Calculations on the zinc scandium aluminum oxide Zn2ScAl3O8 in Cm, No. 8 with PBEsol (remark: doubtful) yield a hole mass (harmonic mean over directions) of 1.521 m_e.
Calculations on CdIn4As4O in R3m, No. 160 with PBE yield a volume of 27.2 Å³/atom.
Calculations on MoReSe4 in P-6m2 with PBE+D3(BJ) yield a volume of 19.4 Å³/atom.
With PBE, we obtain for the titanium silicide TiSi in Cmmm, No. 65 a density of states within about 0.2 eV of the Fermi level of 0.560 states/eV per atom.
With PBE+D3(BJ), we obtain for NbF5 in I4/m (on the lattice of BiF5) a mean distance to the nearest neighbour of 1.920 Å and a mean distance from the Nb site to its 6 nearest neighbours of 1.970 Å.
With PET-OMat-S (machine-learned potential), we obtain for NaInPI in R3m, No. 160 a volume of 28.6 Å³/atom.
Calculations on In2Ga5As7 in P1 with r2SCAN yield a calculated band gap of 0.51 eV.
With PBE, we obtain for Y2MnIr2Al9 intermetallic in Cmcm, No. 63 a net magnetic moment of 0.17 μB/atom.
Calculations on the calcium magnesium fluoride CaMgF4 in Cmc21, No. 36 (at a pressure of 8 GPa) with PBE yield a volume of 11.7 Å³/atom.
Calculations on the magnesium zinc oxide MgZn6O7 in C2/m, No. 12 (+2.4% uniaxial deformation along [010], cell otherwise fixed) with MACE-MPA-0+D3(BJ) (machine-learned potential) yield an energy relative to the unstrained cell of 5.080 meV/atom and a uniaxial stress, positive in tension of 6.655 GPa.
With r2SCAN, we obtain for ScZrPt4 in F-43m a density of states within about 0.2 eV of the Fermi level of 0.664 states/eV per atom.
Calculations on the lead cadmium tin selenide Pb2Cd2SnSe5 in R3m, No. 160 with TPSS yield a mean electron effective mass of 0.17 m_e.
Calculations on NbTe4 in P4/mcc with PBE yield a bulk modulus of 33 GPa.
Calculations on an isolated sheet of ZrNCl (-1.5% in-plane uniaxial strain perpendicular to the shortest lattice vector) with PBE0@PBE yield an electron affinity of 3.91 eV.
Calculations on Na2SiO3 in Cmc21, No. 36 (-1.2% (010) biaxial strain) with PBEsol yield a volume of 12.7 Å³/atom. As measured, unstrained Na2SiO3 (Cmc21) has a volume of 12.58 Å³/atom (diffraction).
Calculations on the hafnium cobalt nickel silicide Hf2CoNi3Si4 in C222, No. 21 with PBEsol yield a net magnetic moment of 0.08 μB/atom.
With PBE, we obtain for BaSrO2 in R-3m (-1.5% biaxial strain in the (0001) plane) a calculated smallest direct gap of 2.547 eV.
Calculations on an isolated sheet of GeSnS4 with optB88-vdW yield an ionization energy of 6.74 eV.
Calculations on LiFe2ZnAs2 in P4mm (+2% uniaxial strain along [001]) with PBE yield a density of states within about 0.2 eV of the Fermi level of 0.610 states/eV per atom, an energy relative to the unstrained cell of 2.786 meV/atom and a uniaxial stress, positive in tension of 2.825 GPa.
Calculations on the cadmium zinc scandium oxide CdZnSc4O8 in F-43m, No. 216 with MACE-MPA-0 (machine-learned potential) (remark: without LO-TO splitting) yield a highest zone-center phonon frequency of 622 cm-1.
With PBEsol, we obtain for hexagonal close-packed Ru (-3% (10-10) biaxial strain) a density of states within about 0.2 eV of the Fermi level of 0.762 states/eV per atom and a mean Fermi velocity of 6.952 10⁵ m/s.
Calculations on Bi4AsO4I in C2/m, No. 12 with MACE-MPA-0 (machine-learned potential) yield a formation energy of -0.95 eV/atom.
With r2SCAN, we obtain for Cd5S4Se in Imm2, No. 44 a calculated smallest direct gap of 1.330 eV.
With r2SCAN, we obtain for NaAgClBr in R3m a hole mass (harmonic mean over directions) of 1.264 m_e.